Calculated properties

PBE gives rock-salt YBi in Fm-3m a volume per atom of 31.7 Å³ per atom.

PET-MAD-S 1.6 (machine-learned potential) predicts that hcp Re (at 7.5 GPa) has a volume per atom of 14.3 Å³ per atom. In the lab, Re (P63/mmc) at ambient pressure shows a volume of 14.71 Å³/atom (diffraction).